{"compound": "CaRu2O6", "space_group": "P-31m", "method": "r2SCAN", "bulk modulus [GPa]": 111}
{"compound": "MgZrRhTl", "space_group": "F-43m", "method": "r2SCAN", "bulk modulus [GPa]": 122}
{"compound": "Re5Al3", "space_group": "P4/mmm", "method": "r2SCAN", "bulk modulus [GPa]": 252}
{"compound": "PtAg", "space_group": "P-6m2", "method": "r2SCAN", "bulk modulus [GPa]": 181}
{"compound": "Fe4Co8Ga3Ge", "space_group": "R-3m", "method": "r2SCAN", "bulk modulus [GPa]": 207}
{"compound": "LiBiGeS4", "space_group": "P4/nnc", "method": "r2SCAN+rVV10", "bulk modulus [GPa]": 22}
{"compound": "MgSiAs2", "space_group": "Pna21", "method": "r2SCAN", "bulk modulus [GPa]": 65}
{"compound": "TiNbO3N", "space_group": "P21/c", "method": "r2SCAN", "bulk modulus [GPa]": 186}
{"compound": "In6SnO7(OH)7", "space_group": "P1", "method": "r2SCAN", "bulk modulus [GPa]": 130}
{"compound": "Pd2ZrIn", "space_group": "Fm-3m", "method": "r2SCAN", "bulk modulus [GPa]": 152}
{"compound": "YBiCl6", "space_group": "R3", "method": "r2SCAN", "bulk modulus [GPa]": 8}
{"compound": "YVO4", "space_group": "I41/amd", "expt.": "bulk modulus = 130 GPa (powder, high-pressure X-ray diffraction in nitrogen)", "method": "r2SCAN", "bulk modulus [GPa]": 139}
{"compound": "Ca6Ti3Ta5N14", "space_group": "P2/m", "method": "r2SCAN", "bulk modulus [GPa]": 218}
{"compound": "Zn3AlSbTe3", "space_group": "Pmn21", "method": "r2SCAN", "bulk modulus [GPa]": 51}
{"compound": "Ba2Ca3Cu4HgO10", "space_group": "P4/mmm", "method": "r2SCAN+U", "bulk modulus [GPa]": 102}
{"compound": "TiGeO3", "space_group": "R3m", "method": "r2SCAN+rVV10", "bulk modulus [GPa]": 128}
{"compound": "Sc2SiS", "space_group": "R-3m", "method": "r2SCAN", "bulk modulus [GPa]": 86}
{"compound": "LiCaMgAlS4", "space_group": "Pc", "method": "PBEsol", "bulk modulus [GPa]": 36}
{"compound": "Er4HfAs2Se2S", "space_group": "Immm", "method": "r2SCAN+rVV10", "bulk modulus [GPa]": 100}
{"compound": "NaAu", "space_group": "P63/mmc", "method": "r2SCAN+rVV10", "bulk modulus [GPa]": 36}
{"compound": "Nd3GeS2", "space_group": "Immm", "method": "r2SCAN", "bulk modulus [GPa]": 78}
{"compound": "CaCuO2", "space_group": "Cmcm", "expt.": "CaCuO2 (P4/mmm): bulk modulus = 96 GPa", "method": "r2SCAN+U+rVV10", "bulk modulus [GPa]": 120}
{"compound": "NiSi3P4", "space_group": "Pmc21", "method": "r2SCAN", "bulk modulus [GPa]": 116}
{"compound": "CaCuPt2O6", "space_group": "Cmmm", "method": "r2SCAN", "bulk modulus [GPa]": 197}